DFT results

tetragonal Li$_6$ZnO$_4$ (P4$_2$/nmc)
functional: rigid-ion Morse (force field)
lowest optical phonon at the zone centre (negative if imaginary): 149.3 cm⁻¹

tetragonal GaPSe$_4$ (I$\bar{4}$), -1.2% biaxial strain in the (001) plane
functional: revPBE+D3(BJ)
remark: doubtful: it relaxed to a cell whose proportions differ from the given one's by over 8%
mean electron mass: 0.63 m_e

monoclinic PtCo$_3$Ge$_2$Si$_2$ (Pm)
functional: LDA
remark: doubtful: the average over energy may be far from the value at the Fermi level itself, and can even change the other way
density of states within about 0.2 eV of the Fermi level: 0.412 states/eV per atom

trigonal Y$_3$ScIn$_4$Al$_4$N$_{12}$ (P3m1)
functional: GGA-PBEsol
lowest optical phonon at the zone centre (negative if imaginary): 107.5 cm⁻¹

CaCu5-type LaCo$_5$
functional: AM05
net moment: 1.12 μB/atom
observed: saturation moment per atom = 1.18 μB (CaCu5 type)

hexagonal Al$_2$TeSe (P$\bar{6}$m2), +1.5% shear strain between [11-20] and [0001]
functional: HSE06
remark: doubtful: it includes the strain energy of another functional's geometry
energy relative to the unstrained cell: 0.178 meV/atom

orthorhombic La$_2$Ti$_2$O$_7$ (lanthanum dititanate) (Cmc2$_1$), +1% biaxial strain in the (001) plane
functional: r²SCAN
volume: 12.8 Å³/atom
observed: unstrained La2Ti2O7 (P21): volume = 12.65 Å³/atom (diffraction)

TiCoAl2 (P4/mmm)
functional: PET-OMat-S (machine-learned potential)
shear modulus (Hill average): 63.62 GPa
Young's modulus (Hill average): 163.9 GPa
elastic constant C11: 166.3 GPa
elastic constant C12: 116.0 GPa
elastic constant C13: 97.62 GPa
elastic constant C33: 206.4 GPa

PbSe, sheet, +1% biaxial strain in its plane
functional: GGA-PBEsol
lowest optical phonon at the zone centre (negative if imaginary): 32.52 cm⁻¹

tetragonal Ni$_2$Cu$_3$ (I4/mmm), +2% uniaxial strain along [110]
functional: PET-OMAD-S (machine-learned potential)
energy relative to the unstrained cell: 1.258 meV/atom
uniaxial stress, positive in tension: 1.925 GPa

triclinic Li$_2$W$_2$O$_7$ (lithium ditungstate) (P$\bar{1}$), +2% biaxial strain in the (001) plane, other dimensions held
functional: GLLB-SC
theoretical band gap: 5.73 eV
observed: unstrained Li2W2O7 (P-1): optical gap = 4.03 eV (powder, absorption onset in UV-Vis diffuse reflectance)

calcite-type sodium nitrate, at 2 GPa
functional: GGA-PBEsol
lowest optical phonon at the zone centre (negative if imaginary): 51.74 cm⁻¹

rhombohedral SrAl$_2$ZrO$_6$ (R32), at 6 GPa
functional: GGA-PBE
remark: doubtful
hole mass (harmonic mean over directions): 1.963 m_e

monoclinic Pt$_2$Ni$_2$Ga$_3$Al$_3$ (Pm), +3% biaxial strain in the (001) plane
functional: GGA-PBE
lattice constant a: 5.253 Å
lattice constant b: 4.290 Å
lattice constant c: 7.055 Å
density: 8.331 g/cm³
mean distance to the nearest neighbour: 2.499 Å
shortest distance from Ni to its first shell of neighbours: 2.417 Å

CdZnSe2 (R3m)
functional: HSE06@PBE
theoretical band gap: 1.42 eV
observed: CdZnSe2 (alloy, F-43m): band gap = 2.1 eV (experimental value quoted from Adachi's 2009 compilation)

TiV3O8 (Cm), -3.6% biaxial strain in the (001) plane, other dimensions held
functional: r²SCAN
mean distance to the nearest neighbour: 1.778 Å
shortest distance from V to its first shell of neighbours: 1.663 Å
longest distance from V to its first shell of neighbours: 2.033 Å